Computed values

When a Ni3TlO6(010) slab [C2/m] (8.4 Å film) is calculated with HSE06 hybrid DFT, the maximum spin magnetic moment on a single atom is 0.876 μ_B. We ran TASK on gamma-copper molybdate and found that its maximum spin magnetic moment on a single atom is 0.665 μ_B. When GeCu2O4 (I41/amd) is measured, the ordered moment is 0.89 μB (for Cu, roughly, at 2 K, by neutron diffraction, on a powder). When GeCu2O4 [Fddd] is calculated with PBEsol+SOC, the maximum spin magnetic moment on a single atom is 0.541 μ_B and the maximum absolute local orbital moment is 0.033 μ_B. When the point defect O_i⁰ in Cs3SO4F [P-43m] (36-atom cell) is calculated with WC (remark: doubtful: differences from other cells or methods may come from unequal k-meshes, smearings or other settings), the maximum spin magnetic moment on a single atom is 1.509 μ_B.